When HfTiCr6C4N4 (space group P-1) is calculated with r²SCAN, the formation energy is -0.4 eV per atom.

We ran LAK on the (101) surface of OsAl2 (space group I4/mmm) (8.9 Å film) and found that its vacuum work function is 4.4 eV.

When a 2D slab of GaAlSe3 (space group Cmc2_1) (2 ML) is calculated with rVV10, the cleavage energy Ecl is 0.4 J m-2.

We ran BEEF-vdW on NbIr3 (space group Pm-3m) and found that its density of electronic states g(E) within roughly 0.4 eV on either side of the Fermi level is 0.455 states/eV per atom.

As measured, Ag2GeS3 (Cmc21) has a volume of 22.06 Å³/atom (diffraction). We ran r²SCAN on Ag2GeS3 (space group Cmc21) and found that its volume per atom is 22 Å³ per atom.

We ran PET-OMat-S (machine-learned potential) on Pb_Ag in SrAg2GaGe (space group I4mm) (1 in every 10 substituted) and found that its substitution energy E_sub is 0.1 eV.

We ran revTPSS on Sc substituting for Al (site 1 of 7) in GaAl7N7As (space group Pm) (1 in 14) (remark: doubtful: it includes the strain energy of another functional's geometry) and found that its substitution energy E_sub is -0.5 eV.

We ran BEEF-vdW on La2Zn6Ge3 (space group P-62m) (remark: doubtful: it includes the strain energy of another functional's geometry) and found that its formation energy is -0.4 eV per atom.

When Sn4S2OSe3Te2 (space group Pm) is calculated with r²SCAN+rVV10, the formation energy is -0.4 eV per atom.

We ran GGA-PBEsol on Sc3AuO6(100) (space group P-1) (9.6 Å thick) and found that its ionization potential (IP) is 5.7 eV.

We ran TASK on Bi_Fe in Cs3FeBr5 (space group I4/mcm) (1 in every 4 substituted) and found that its total spin moment ms of the cell is 13 μ_B and its maximum local spin moment is 3.529 μ_B.

We ran HSE12s on the (001) surface of Ba8AuIn2 (space group C2/m) (7.6 Å film) (remark: doubtful: it includes the strain energy of another functional's geometry) and found that its surface energy γ is 0.5 J m-2.